Calculated properties

Calculations on ZnPbSe₂ (R3̄m) (at 1.5 GPa) with SCAN yield a density of states within about 0.2 eV of the Fermi level of 0.033 states/eV per atom. With r²SCAN, we obtain for ScV2B6 (P6/mmm) (P6/mmm order with 50% unlike pairs) a lattice constant a of 5.239 Å, a lattice constant c of 3.182 Å, a density of 4.649 g/cm³ and a mean distance to the nearest neighbour of 1.920 Å. Calculations on Au₂Ba₄SbP (P2/m) with PET-OMat-S+D3(BJ) (machine-learned potential) yield a bulk modulus of 24 GPa. With r²SCAN, we obtain for Ti4Mn3Fe (I4/mmm) (+0.8% uniaxial strain along [001]) a lattice constant a of 4.176 Å, a lattice constant c of 23.83 Å, a density of 6.589 g/cm³, a mean distance to the nearest neighbour of 2.560 Å, a shortest distance from Ti to its first shell of neighbours of 2.558 Å and a longest distance from Ti to its first shell of neighbours of 2.576 Å. Calculations on Ti3Co2RuSi3 (Amm2) with r²SCAN yield a reflectance at 589 nm of 57.54 %, a refractive index at 589 nm of 3.850, a refractive index at 193 nm of 1.802 and an extinction coefficient at 193 nm of 1.829. With SCAN+rVV10, we obtain for iron antimonate (I4₁md) (remark: doubtful: a missing or small moment may come from starting with too little spin, or none) a magnetic moment of 0.50 μB per atom. Calculations on C₁₀H₈BI₂N₂ (P1̄) with BEEF-vdW yield a shear modulus (Hill average) of 2.75 GPa, a Young's modulus (Hill average) of 7.35 GPa and a Poisson's ratio (Hill average) of 0.334. Calculations on Cd2Sn2Se3Te (Amm2) with LDA yield a density of states within about 0.2 eV of the Fermi level of 0.284 states/eV per atom. Calculations on Mg₈SeTe₇ (Pmm2) with MACE-MPA-0 (machine-learned potential) (remark: without LO-TO splitting) yield a highest zone-center phonon of 265 cm⁻¹. With rVV10, we obtain for Nb₂Se₅ (Pmmn) a formation energy of -0.41 eV per atom. With HSE06+D3, we obtain for C₂H₈ClNOGe (P1̄) (at 1.5 GPa) a calculated smallest direct gap of 5.524 eV. With GAM, we obtain for indium disilicate (Fd3̄m) (-1% biaxial strain in the (001) plane) an electron effective mass of 0.28 electron masses. With MS1, we obtain for tin(II) bromide (Pnma) (remark: doubtful) a hole mass (harmonic mean over directions) of 0.834 m_e. With rev-vdW-DF2, we obtain for SnSSe (P63mc) an electron effective mass of 0.31 electron masses. With DD-PBE0, we obtain for PbS2O8 (C2/m) a calculated smallest direct gap of 3.197 eV and a median energy of the optical transitions of 11.22 eV. With PBEsol, we obtain for Nb₆HfC₂N₅ (Imm2) (at 12 GPa) a calculated band gap of 0.00 eV. Calculations on GaBNAs (Pmm2) with HSE03 yield a calculated band gap of 0.00 eV. With r²SCAN, we obtain for Co₂FeGe (P4/mmm) (+1.6% biaxial strain in the (001) plane) a magnetic moment of 1.46 μB per atom. In the lab, unstrained Co2FeGe (Fm-3m) shows a net moment of 1.44 μB/atom. Calculations on Hg₂Cd₃S₃Te₂ (I4̄m2) with HSE06 yield a lattice constant a of 4.375 Å, a lattice constant c of 30.64 Å, a density of 6.172 g/cm³ and a mean distance to the nearest neighbour of 2.633 Å. With r²SCAN, we obtain for TlBa₂PCl₂ (P6̄m2) (+4.5% biaxial strain in the (0001) plane) a lattice constant a of 4.700 Å, a lattice constant c of 11.62 Å, a density of 4.338 g/cm³, a mean distance to the nearest neighbour of 3.285 Å, a shortest distance from Ba to its first shell of neighbours of 3.243 Å and a strain normal to the (0001) plane of -2.619 %. Calculations on AmS2 (P21/m) with PBEsol (remark: not the ground state) yield a magnetic moment of 0.00 μB per atom. Calculations on Sr3RuO6 (R-3) with MS-PBEl yield a magnetic moment of 0.20 μB per atom. With r²SCAN, we obtain for lead metastannate (R3̄) (at 6 GPa) a density of 8.264 g/cm³, a mean distance to the nearest neighbour of 2.094 Å and a shortest distance from Pb to another atom of 2.283 Å. Experiment gives PbSnO3 (phase not stated) at ambient pressure a density of 8.1 g/cm³. With HSE06, we obtain for CsCl-type GaCo (at 5 GPa) a density of states within about 0.2 eV of the Fermi level of 0.263 states/eV per atom and a mean Fermi velocity of 3.843 10⁵ m/s.